First-principles data

- HfMoCo5ZnGa2 in C2/m, #12, double counting: fixed, bands: pbesol, kelvin: 600: PBEsol+DMFT at 600 K with a fixed double counting, paramagnetic DMFT gap in the paramagnetic phase 0.0 eV, mass renormalisation factor within DMFT 1.72, DMFT Sommerfeld coefficient per mole of formula units 48.1 mJ/(mol K²), largest long-lived local moment of the paramagnet along a single axis from dynamical mean-field theory 0.42 Bohr magnetons, largest single-axis instantaneous local moment from dynamical mean-field theory 1.73 Bohr magnetons
- Sc6Ir2B in Immm, #71: r2SCAN cell volume per atom 19 Å³ per atom
- CoSi in Pnma, (101) surface: r2SCAN surface energy 2.4 J/m^2
- Mo4RhB4 in C2/m: r2SCAN cell volume per atom 11 Å³ per atom
- SrAg2Se2 in I4_1/amd, #141: r2SCAN ΔHf -1.0 eV atom⁻¹
- Li2LaV2O6 in P4/mmm, #123: r2SCAN shear modulus μ 98 GPa, modulus of elasticity in tension 249 GPa
- CoSbO4 in I4_1md, #109: r²SCAN+U cell volume per atom 11 Å³ per atom
- RhAs4 in R-3m: r²SCAN+rVV10 ΔHf -0.1 eV atom⁻¹
- LiAlCl4 in I-4: r2SCAN net magnetic moment μ 0.0 μB per atom
- RuIr2O7 in C2/c: r²SCAN+rVV10 ΔHf -0.9 eV atom⁻¹
- Fe2CuAl3 in P4/mmm, #123: PBEsol shear modulus μ 91 GPa, modulus of elasticity in tension 231 GPa
- AuSb2O6 in P-1, #2: r²SCAN+rVV10 calculated VBM–CBM gap 0.0 eV
- Zn6Mn2As2Te5 in P4_2/nmc, #137: r²SCAN+rVV10 shear modulus μ 27 GPa, modulus of elasticity in tension 71 GPa
- TaFe2C in I4/mmm, #139: r²SCAN with spin-orbit coupling in second variation orbital magnetic moment of the most magnetic atom (r2SCAN) 0.075 Bohr magnetons
- AgRuS3 in Pca2_1, #29: r²SCAN+rVV10 calculated VBM–CBM gap 0.0 eV
- Y2FeMoO6 in P21/c: r²SCAN+U ΔHf -2.9 eV atom⁻¹
- Ti8Si in C2/c, #15: r2SCAN cell volume per atom 17 Å³ per atom
- Ni2WO5 in C2/m, #12: r²SCAN+U density ρ 6.95 g/cm³, energy above the convex hull of competing phases 100 meV atom⁻¹
- Ti2GeO3 in P4/mmm, #123: r²SCAN+U ΔHf -2.3 eV atom⁻¹
- Mg3B7O13Cl in F-43c: r2SCAN cell volume per atom 9 Å³ per atom; vs experiment: volume 9.23 Å³/atom (diffraction)
- Zn2Ti3O8 in P-4: r2SCAN clamped-ion permittivity ε∞ computed with the r2SCAN functional 3.65
- Zn3FeO4 in Pm: r²SCAN+U cell volume per atom 12 Å³ per atom
- CdGaBiSe in P-6m2, #187: r²SCAN+D4 cell volume per atom 29 Å³ per atom
- InGeSbO6 in P312, #149: HSE06 calculated smallest valence-to-conduction band separation at the same k-point 3.66 eV
- LaSmSiO5 in P-1: r2SCAN cell volume per atom 14 Å³ per atom
- CuF in Fm-3m, #225: r2SCAN cell volume per atom 11 Å³ per atom
- YbSiBr6 in P-1, #2: r²SCAN+rVV10 cell volume per atom 35 Å³ per atom
- CuMoO3 in P2_1/m, #11: r2SCAN net magnetic moment μ 0.0 μB per atom
- CuNiCoSnS4 in P2, #3: r²SCAN+rVV10 maximum local magnetic moment 2.17 Bohr magnetons, μ_0M_s 0.00 T, FM stabilisation energy against the most favourable competing order -20 meV per magnetic atom
- Y2ZrBi2Se in P63/mmc: r2SCAN (remark: the magnetic order is undecided) maximum local magnetic moment 0.47 Bohr magnetons, μ_0M_s 0.06 T, modulus of the electron spin polarization P(EF) 19 %, FM stabilisation energy against the most favourable competing order 1 meV per magnetic atom
- Nb2Cr3C4 in R-3m, #166, double counting: fixed, bands: pbesol, kelvin: 600: PBEsol+DMFT at 600 K with a fixed double counting, paramagnetic DMFT gap in the paramagnetic phase 0.0 eV, largest long-lived local moment of the paramagnet along a single axis from dynamical mean-field theory 1.78 Bohr magnetons, largest single-axis instantaneous local moment from dynamical mean-field theory 2.47 Bohr magnetons
- MoAl2 in P6_222, #180, ISPIN = 1: r2SCAN ΔHf -0.2 eV atom⁻¹